SrGaSiH (P3m1): calculated and measured properties

### Volume
| source | value | notes |
|---|---|---|
| expt. | 19.00 Å³/atom | diffraction |
| PBE0 | 18.73 Å³/atom | calculated |
| PBEsol | 18.08 Å³/atom | calculated |
| CHGNet 0.3.0 (machine-learned potential) | 19.39 Å³/atom | calculated |
| SevenNet-l3i5 (machine-learned potential) | 18.88 Å³/atom | calculated |
| PBE | 19.12 Å³/atom | calculated |
| r2SCAN | 18.73 Å³/atom | calculated |
| MS2 | 18.83 Å³/atom | calculated |
| PW91 | 19.22 Å³/atom | calculated |
| SOGGA | 17.79 Å³/atom | calculated |
| r²SCAN+rVV10 | 18.48 Å³/atom | calculated |
| PET-MAD-S 1.6 (machine-learned potential) | 18.66 Å³/atom | calculated |
| LDA | 17.43 Å³/atom | calculated |
| HSE06 | 18.77 Å³/atom | calculated |
| PBEsol+D3 | 17.87 Å³/atom | calculated |

### Lattice constant a
| source | value | notes |
|---|---|---|
| expt. | 4.188 Å | diffraction |
| r2SCAN | 4.165 Å | calculated |
| PBE | 4.192 Å | calculated |
| HSE06 | 4.172 Å | calculated |
| PBEsol | 4.15 Å | calculated |

### Lattice constant c
| source | value | notes |
|---|---|---|
| expt. | 5.003 Å | diffraction |
| PBEsol | 4.843 Å | calculated |
| r2SCAN | 4.988 Å | calculated |
| HSE06 | 4.984 Å | calculated |
| PBE | 4.992 Å | calculated |